{"formula": "K2NbSbO6", "sg": "Fm-3m, no. 225", "xc": "GGA-PBE", "lattice parameter a [Å]": 8.039}
{"formula": "Mg2SnSiN4", "sg": "I-4, no. 82", "xc": "GGA-PBEsol", "lattice parameter a [Å]": 4.711, "unit cell dimension c [Å]": 8.798}
{"formula": "Nb4AsP3", "sg": "C2", "xc": "GGA-PBE", "lattice parameter a [Å]": 4.779, "b [Å]": 11.51, "unit cell dimension c [Å]": 4.779}
{"formula": "CaPd3O4", "sg": "Pm-3n, no. 223", "lab value": "a = 5.747 Å (NaxPt3O4 type, X-ray powder diffraction)", "xc": "r²SCAN", "lattice parameter a [Å]": 5.769}
{"formula": "TaWS2Se2", "sg": "P3m1, no. 156", "case": "arsenic dopant on a selenium site (As_Se) (next to 3 Ta), doped with 25% arsenic", "xc": "PBE+D3(BJ)", "lattice parameter a [Å]": 3.233, "unit cell dimension c [Å]": 12.62, "average of the 3 shortest interatomic distances from the doping site [Å]": 2.788, "per-atom volume change ΔV/V0 [%]": -1.569}
{"formula": "SnSi3Ge4", "sg": "P3m1", "case": "As substituting for Ge (site 2 of 4), 1 in 16", "xc": "LDA", "lattice parameter a [Å]": 3.972, "unit cell dimension c [Å]": 13.13, "average of the 4 shortest interatomic distances from the doping site [Å]": 2.560, "per-atom volume change ΔV/V0 [%]": 0.167}
{"formula": "M-type yttrium orthotantalate", "lab value": "b = 10.922 Å (powder X-ray diffraction, on the paper's own axes)", "xc": "GGA-PBE", "lattice parameter a [Å]": 7.030, "b [Å]": 11.07, "unit cell dimension c [Å]": 5.095}
{"formula": "GeGa2Sb2Te7", "sg": "P3m1, no. 156", "xc": "rVV10", "lattice parameter a [Å]": 4.266, "unit cell dimension c [Å]": 23.42}
{"formula": "Mg4SnSi3N8", "sg": "C2, no. 5", "case": "gallium dopant on a silicon site (Ga_Si) (site 2 of 2), 1 in every 6 substituted", "xc": "GGA-PBE", "lattice parameter a [Å]": 6.653, "b [Å]": 8.597, "unit cell dimension c [Å]": 6.635, "average of the 4 shortest interatomic distances from the doping site [Å]": 1.980, "per-atom volume change ΔV/V0 [%]": 2.125}
{"formula": "FeCo3Pd2", "sg": "P3m1, no. 156", "xc": "GGA-PBEsol", "lattice parameter a [Å]": 2.600, "unit cell dimension c [Å]": 24.84}
{"formula": "Ag3Sb", "sg": "Pmm2, no. 25", "case": "zinc dopant on a silver site (Zn_Ag) (site 2 of 3), 16.7% Zn-doped, under -0.5% (001) epitaxial strain", "xc": "GGA-PBEsol", "lattice parameter a [Å]": 3.137, "b [Å]": 4.660, "unit cell dimension c [Å]": 5.152, "average of the 12 shortest interatomic distances from the doping site [Å]": 2.984, "per-atom volume change ΔV/V0 [%]": 0.310}
{"formula": "Ge2SiN4", "sg": "P21/m, no. 11", "xc": "GGA-PBEsol", "lattice parameter a [Å]": 7.913, "b [Å]": 3.035, "unit cell dimension c [Å]": 7.944}